DFT results

Formula, Symmetry, System, Theory, Result, measured
Zr2CoNiSi4, Pm, -, GGA-PBEsol, unit cell dimension a 5.186 Å; b lattice parameter 3.692 Å; lattice constant c 6.108 Å; interaxial angle β in the conventional cell 92.20 degrees, -
zinc-blende indium monophosphide, F-43m, "(110) facet, thickness t = 8.4 Å", PBEsol+D3(BJ), calculated Eg 1.20 eV, "bulk InP (zinc blende, F-43m): band gap = 1.34 eV (300 K)"
Ca2AgSi, Amm2, -, GGA-PBE, unit cell dimension a 4.582 Å; b lattice parameter 3.912 Å; lattice constant c 11.37 Å; ρ 3.523 g/cm^3; mean NN distance 2.926 Å; shortest nearest-neighbor distance 2.748 Å, -
Ta3Br8, P-3m1, "two-dimensional (2D) nanosheet, layer count 2", PBE+D3(BJ), vacuum work function 4.07 eV, -
ScGaAlN3, P3m1, "(11-20) surface, 8.1 Å film", r²SCAN, EA 2.46 eV, -
Li3Ga2, R-3m, -, PET-OMAD-S (machine-learned potential), cell volume per atom 14.7 A^3/atom, volume = 15.30 Å³/atom (diffraction)
MoGeSi, I4mm, "(110) facet, thickness t = 6.9 Å", GGA-PBEsol, mean NN distance 2.562 Å; z_max − z_min of the slab's atomic positions 4.828 Å; shortest nearest-neighbor distance 2.507 Å, -
hexagonal close-packed elemental lead, -, "(0001) facet, thickness t = 14.6 Å", PET-OMAD-S (machine-learned potential), surface formation energy 0.32 J/m^2, "Pb (Fm-3m): mean surface energy = 0.62 J/m² (high temperature, printed temperature unit doubtful)"